First-principles data

alpha-SnSe (Pnma), sheet, 2 layers; WC; ionization energy: 4.40 eV; vs experiment: SnSe (orthorhombic (GeS-type, Pnma)): ionisation energy 4.92 eV ((100) face, XPS secondary cut-off)
PtCuAl4 (R-3m), (11-20) surface, 8.2 Å film; r²SCAN; mean distance to the nearest neighbour: 2.463 Å; distance between the film's outermost nuclei: 6.080 Å; shortest distance between two atoms: 2.408 Å
Mg2PBr (R3m, No. 160); PBE; volume: 28.3 Å³ per atom
HfSSe (P3m1), sheet, 3 layers; LDA (remark: doubtful); electron affinity: 5.32 eV